Task: estimate the GAM result for MoSTe (space group Cm).
Answer: calculated smallest valence-to-conduction band gap at the same k-point 1.249 eV

Q: What does DD-r2SCANH give for SrCO3 (strontium carbonate) (space group R3m) (-2.25% biaxial strain in the (11-20) plane)?
A: The calculated smallest valence-to-conduction band gap at the same k-point is 8.580 eV.

Q: What does hybrid DFT (HSE06) give for SrNb2O6 (strontium metaniobate) (space group C2/m)?
A: The calculated smallest valence-to-conduction band gap at the same k-point is 5.286 eV.
In the lab, SrNb2O6 (P21/c) shows a band gap of 4.18 eV (powder, UV-vis diffuse reflectance absorption edge).

Q: What does HSE06+D3(BJ) give for ZrSnPtSe6 (space group Cm)?
A: The calculated smallest valence-to-conduction band gap at the same k-point is 1.206 eV.

Q: What does r2SCANh give for ordered Hg0.8Zn0.2S0.8Te0.2 (space group Imm2) (on the lattice of Cd4ZnS4Te)?
A: The calculated smallest valence-to-conduction band gap at the same k-point is 0.220 eV.

Task: estimate the hybrid DFT (HSE06) result for RbAuS (space group Cmcm) (on the lattice of CsAuS).
Answer: calculated smallest valence-to-conduction band gap at the same k-point 2.922 eV

Task: estimate the DFT-PBEsol result for B-vanadia (+4.5% biaxial strain in the (010) plane).
Answer: calculated smallest valence-to-conduction band gap at the same k-point 1.480 eV
In the lab, unstrained V2O5 (Pmmn) shows a smallest direct gap of 2.3 eV (powder, diffuse reflectance).

Q: What does DFT-PBEsol give for CaGaAlS4 (space group P4/nbm)?
A: The calculated smallest valence-to-conduction band gap at the same k-point is 2.446 eV.

Task: estimate the PBEsol+D3(BJ) result for Ga4P3As (space group P3m1) (+1% biaxial strain in the (11-20) plane, other dimensions held).
Answer: calculated smallest valence-to-conduction band gap at the same k-point 0.951 eV

Q: What does revM06 give for Rb3CdH5 (space group I4/mcm) (+0.8% biaxial strain in the (001) plane)?
A: The calculated smallest valence-to-conduction band gap at the same k-point is 5.732 eV.

Task: estimate the r2SCAN+D3(BJ) result for KNO2 (space group Imm2).
Answer: calculated smallest valence-to-conduction band gap at the same k-point 3.030 eV

Q: What does hybrid DFT (HSE06) give for ordered Mg0.2Cd0.2Hg0.6S (space group R3m) (-3% biaxial strain in the (10-10) plane)?
A: The calculated smallest valence-to-conduction band gap at the same k-point is 1.049 eV.

Q: What does GAM give for MgO2 (space group Pa-3) (-3% biaxial strain in the (001) plane)?
A: The calculated smallest valence-to-conduction band gap at the same k-point is 4.354 eV.
Experimentally, MgO2 (Pa-3) has an optical gap of 4.41 eV (nanostructure, UV-Vis absorption).

Task: estimate the DFT (LDA) result for CdSnO3 (cadmium metastannate) (space group P2_1/m) (-1.5% uniaxial strain along [010]).
Answer: calculated smallest valence-to-conduction band gap at the same k-point 0.797 eV
In the lab, unstrained CdSnO3 (Pnma) shows a band gap of 3.0 eV (powder).

Q: What does hybrid DFT (HSE06) give for ordered Cd0.25Hg0.25Zn0.5Se (space group Cm) (+2% uniaxial strain along [100], other dimensions held)?
A: The calculated smallest valence-to-conduction band gap at the same k-point is 1.197 eV, the energy relative to the unstrained structure is 2.790 meV atom⁻¹ and the stress along the uniaxial loading direction (positive for tension) is 1.691 GPa.

Q: What does AM05 give for ordered Hg0.5Zn0.5Te (space group P-4m2) (+1.5% biaxial strain in the (001) plane) (remark: doubtful: the gap is so narrow that the bands may be crossed or inverted)?
A: The calculated smallest valence-to-conduction band gap at the same k-point is 0.033 eV.